[DFT (LDA)] NiSb₄Te₇ (#164), at 8 GPa: V/N = 24.5 A^3/atom
[DFT-r2SCAN] Nb3TaVN5 (Cm), -1% biaxial strain in the (001) plane: V/N = 10.3 A^3/atom
[PET-OMat-S (machine-learned potential)] alpha-PuSi₂ (remark: not the ground state): V/N = 18.6 A^3/atom [measured: volume 17.99 Å³/atom (diffraction)]
[EAM (force field)] Cu4Ag2Al9 (C2/m), -0.75% uniaxial strain along [010]: V/N = 15.5 A^3/atom
[r2SCAN+D3(BJ)-ATM] C₅H₆N₄O (#4): V/N = 8.8 A^3/atom [measured: volume 9.37 Å³/atom (295 K, diffraction)]
[DFT-PBEsol] AlIn₂Mn₅ (#139): V/N = 13.8 A^3/atom
[SevenNet-0 (machine-learned potential)] BaGeNa₂SSe₃ (#8), +1% biaxial strain in the (001) plane: V/N = 28.3 A^3/atom
[DFT-r2SCAN] IrSiTi (#62), +1% uniaxial strain along [001]: V/N = 14.6 A^3/atom
[Tersoff (force field)] Ge₅Si₂ (#160), at 4.5 GPa: V/N = 20.8 A^3/atom
[SevenNet-0+D3(BJ) (machine-learned potential)] InSiTe3 (P-31m): V/N = 29.8 A^3/atom
[DFT-r2SCAN] Co₂MnPt (#47) (remark: not the ground state; doubtful: it relaxed to a cell whose proportions differ from the given one's by over 8%): V/N = 13.1 A^3/atom
[vdW-DF3-opt1] NiCo2Ge2 (Pmma): V/N = 12.2 A^3/atom
[DFT-r2SCAN] CdPbS₃Sn (#156): V/N = 23.7 A^3/atom
[rVV10] C14H8Se2 (Pbca), at 1 GPa: V/N = 10.6 A^3/atom [measured: C14H8Se2 (Pbca) at ambient pressure: volume 11.95 Å³/atom (293 K, diffraction)]
[DFT-r2SCAN] Al₃CrNi₂O₈ (#166): V/N = 9.6 A^3/atom
[MACE-MPA-0 (machine-learned potential)] Zr3TiSe8 (P-43m): V/N = 23.8 A^3/atom
[PET-OMat-S (machine-learned potential)] C40 NbSi₂ (#180), +1.5% biaxial strain in the (10-10) plane: V/N = 15.1 A^3/atom [measured: unstrained NbSi2 (P6222): volume 14.60 Å³/atom (diffraction)]
[DFT-HSE06] CoRhAs2 (Pmn21): V/N = 14.1 A^3/atom
[DFT-HSE06] Cs₂F₆Pd (#225): V/N = 21.1 A^3/atom [measured: volume 20.25 Å³/atom (diffraction)]
[r2SCAN+rVV10] Cr₈Ni (#139): V/N = 11.2 A^3/atom
[DFT-HSE06] Ru6Cd5P (Immm), at 10 GPa: V/N = 15.1 A^3/atom
[DFT-r2SCAN] ILi₆O₅P (#216), +3% biaxial strain in the (001) plane: V/N = 11.8 A^3/atom
[DFT-r2SCAN] HfGa2 (Cmcm): V/N = 17.7 A^3/atom [measured: HfGa2 (I41/amd): volume 17.36 Å³/atom (diffraction)]
[DFT-HSE06] Al₂IrMg₄Pt (#187), at 6 GPa: V/N = 16.6 A^3/atom
[TPSS] Al₃AsGaP₃ (#160): V/N = 21.3 A^3/atom
[SevenNet-0 (machine-learned potential)] Co₈IrPt (#156): V/N = 12.0 A^3/atom
[PET-MAD-S 1.6 (machine-learned potential)] Cd₄Cu₂La₃ (#12): V/N = 23.9 A^3/atom
[DFT-PBEsol] FeCoB2 (Pmc21): V/N = 7.6 A^3/atom
[LAK] Pb₂SeTe₃Zn₂ (#115): V/N = 36.5 A^3/atom
[MACE-MPA-0+D3(BJ) (machine-learned potential)] Ba2Pd2SeS3 (Ima2): V/N = 25.4 A^3/atom
[DFT-r2SCAN] BaF₄Mg (#63), +3% uniaxial strain along [010]: V/N = 14.4 A^3/atom [measured: unstrained BaF4Mg (Cmc21): volume 14.44 Å³/atom (100 K, diffraction)]
[PET-OMat-S (machine-learned potential)] F₆GeK₂Mn (#148), -1% biaxial strain in the (0001) plane: V/N = 16.1 A^3/atom